{"compound": "RbCu2VS4", "space_group": "Ama2", "method": "LDA", "calculated minimum vertical gap between the valence and conduction bands [eV]": 1.21, "expt.": "band gap 1.45 eV (optical measurement)"}
{"compound": "iridarsenite (IrAs2)", "space_group": "P21/c", "method": "B3LYP", "volume [Å^3/atom]": 18.3, "expt.": "volume 17.34 Å³/atom (diffraction)"}
{"compound": "Pb5S2I6", "space_group": "C2/m", "method": "r2SCAN-L", "volume [Å^3/atom]": 37.6, "expt.": "volume 35.26 Å³/atom (diffraction)"}
{"compound": "Ba(N3)2", "space_group": "P21/m", "method": "revPBE", "ΔEf [eV atom⁻¹]": -0.04, "expt.": "formation enthalpy -22.3 kJ/mol (298.15 K)"}
{"compound": "A15 Cr3Si", "method": "PBE", "net spin moment [μB per atom]": 0.00}
{"compound": "rock-salt BaO", "method": "PBE+D3", "high-frequency dielectric constant ε∞": 4.19, "expt.": "electronic permittivity 3.9 (square of refractive index)"}
{"compound": "TlPbI3", "space_group": "Cmcm", "method": "RPBE", "lattice parameter a [angstrom]": 4.846, "b [angstrom]": 16.371, "lattice parameter c [angstrom]": 12.392, "expt.": "a = 4.622, b = 14.871, c = 11.814 Å (295 K, powder X-ray diffraction, on the paper's own axes)"}
{"compound": "LaPdBi", "space_group": "F-43m", "method": "B3LYP", "aggregate shear modulus [GPa]": 31.1, "polycrystalline elastic modulus E [GPa]": 80.7, "polycrystalline Poisson's ratio ν": 0.300, "elastic stiffness c11 [GPa]": 114, "elastic stiffness c12 [GPa]": 43.9, "elastic stiffness c13 [GPa]": 43.9, "expt.": "Young's modulus 83 GPa (half-Heusler, polycrystal, PEM)"}
{"compound": "wurtzite BeO", "space_group": "P63mc", "system": "on the r2SCAN+rVV10 structure", "method": "r2SCAN", "high-frequency dielectric constant ε∞": 2.95, "expt.": "electronic permittivity 3 (wurtzite)"}
{"compound": "UAs2", "space_group": "P4/nmm", "method": "AM05", "volume [Å^3/atom]": 20.0, "expt.": "volume 21.15 Å³/atom (diffraction)"}
{"compound": "Th3P4-type Nd3Te4", "method": "PBE0", "remark": "4f levels left out", "calculated electronic band gap [eV]": 0.00}
{"compound": "MnSiO3", "space_group": "P21/c", "method": "SCAN", "aggregate shear modulus [GPa]": 47.2, "polycrystalline elastic modulus E [GPa]": 121, "polycrystalline Poisson's ratio ν": 0.284, "elastic stiffness c11 [GPa]": 199, "elastic stiffness c12 [GPa]": 87.7, "elastic stiffness c13 [GPa]": 90.0}